Simulation summary

When CeIn₃ in Pm3̄m is calculated with r2SCAN meta-GGA (remark: in its own antiferromagnetic order), the net magnetic moment μ is 0.00 μB per atom. As measured, Rb2O (Fm-3m) has a volume of 25.52 Å³/atom (diffraction). We ran PBE0 on antifluorite Rb2O in Fm-3m and found that its cell volume per atom is 25.8 A^3/atom. In the lab, YAlO3 (Pnma) shows a bulk modulus of 204 GPa (room-temperature measured value quoted from Poirier). We ran r2SCAN meta-GGA on YAP (yttrium monoaluminate) and found that its incompressibility is 210 GPa. When tantalum(III) chloride in C2/m is calculated with vdW-DF3-opt2, the net magnetic moment μ is 0.00 μB per atom. We ran optB86b-vdW on L21 Ru₂HfSn and found that its cell length a is 6.402 Å. In experiments on TiNi (Pm-3m), the Young's modulus is 83 GPa (austenite), the Poisson's ratio is 0.33 (austenite, typical value for wire), the C11 is 180 GPa (B2) and the C12 is 150 GPa (B2). In experiments on TiNi (phase not stated), the shear modulus is 27 GPa (parent (austenite) phase). We ran rev-vdW-DF2 on B2 titanium nickelide in Pm3̄m and found that its G (polycrystalline average) is 26.7 GPa, its Young's modulus (isotropic average) is 76.0 GPa, its ν_iso is 0.425, its elastic constant C11 is 183 GPa, its elastic constant C12 is 161 GPa and its elastic constant C13 is 161 GPa. We ran r2SCAN+rVV10 on HfAu₂ in I4/mmm and found that its cell volume per atom is 18.1 A^3/atom. Experiment gives AuGa2 (Fm-3m) a volume of 18.57 Å³/atom (diffraction). We ran PBE+D3 on fluorite-type AuGa₂ and found that its cell volume per atom is 19.1 A^3/atom. When Pb₂MnO₄ in P4̄2₁c is calculated with PBE0 (remark: in its own antiferromagnetic order), the net magnetic moment μ is 0.00 μB per atom. Experimentally, FeBr2 (P-3m1) has an ordered moment of 4.4 μB (CdI2-type, for Fe). When FeBr2 in P-3m1 is calculated with revPBE+D3 (remark: D3 may have made this false), the Fe spin moment is 3.48 Bohr magnetons. When γ-titanium monoaluminide is calculated with PBE+D3, the cell volume per atom is 15.5 A^3/atom. Experimentally, As2O5 (P212121) has a formation enthalpy of -918 kJ/mol (298 K). When orthorhombic arsenic anhydride is calculated with DFT (PBE), the formation enthalpy is -1.05 eV per atom. When EuCdGeSe₄ in Ama2 is calculated with r2SCAN+D4 (remark: in its own antiferromagnetic order), the net magnetic moment μ is 0.00 μB per atom. When TlInTe2 (I4/mcm) is measured, the band gap is 0.86 eV (indirect). When TlSe-type thallium indium telluride (at the r2SCAN+rVV10 geometry) is calculated with DD-RSH-CAM with spin-orbit coupling, the theoretical band gap is 0.84 eV. Experiment gives ZnGa2Se4 (I-4) a = 5.496, c = 10.99 Å (defect chalcopyrite, 298 K, structure uncertain). We ran BLYP on defect chalcopyrite zinc selenogallate in I4̄ and found that its cell length a is 5.767 Å and its c is 11.323 Å. Measurements on Cs3Sb2Br9 (P-3m1) find an optical gap of 2.31 eV (layered vacancy-ordered perovskite, powder, UV-vis reflectance). We ran G₀W₀@r2SCAN, plus r2SCAN's shift by spin-orbit coupling on caesium antimony bromide in P3̄m1 (at the r2SCAN+rVV10 geometry) and found that its theoretical band gap is 3.05 eV. When orthorhombic caesium lead bromide in Pnma is calculated with HSE06 hybrid DFT, the theoretical smallest direct gap is 2.75 eV. We ran revTPSS on CeRu₂Si₂ in I4/mmm and found that its Ce spin moment is 0.43 Bohr magnetons. As measured, MnB2 (P6/mmm) has an ordered moment of 2.6 μB (powder, for Mn, neutron diffraction). When AlB2-type manganese diboride is calculated with PBE0, the Mn spin moment is 3.52 Bohr magnetons. Experiment gives TiOBr (Pmmn) a volume of 18.77 Å³/atom (diffraction). We ran BEEF-vdW on titanium(III) oxybromide in Pmmn and found that its cell volume per atom is 20.2 A^3/atom. We ran G₀W₀@HSE06 on LiSrBO₃ in P2₁/c (single point on the r2SCAN geometry) and found that its theoretical smallest direct gap is 8.26 eV. In the lab, CoBr2 (P-3m1) shows a = 3.728 Å (CdI2 type). When CdI2-type cobaltous bromide is calculated with rVV10, the cell length a is 3.779 Å and the c is 5.960 Å. Experimentally, SrS (Fm-3m) has a smallest direct gap of 4.83 eV (NaCl structure, 2 K, at X). When rock-salt strontium monosulfide in Fm3̄m (at the r2SCAN+rVV10 geometry) is calculated with G₀W₀@r2SCAN, the theoretical smallest direct gap is 4.91 eV. Measurements on BaGd2CuO5 (Pnma) find a = 12.321, b = 5.724, c = 7.226 Å (diffraction, on the paper's own axes). When Gd-211 (Gd-211) is calculated with HSE06 hybrid DFT, the cell length a is 12.288 Å, the b is 5.713 Å and the c is 7.252 Å.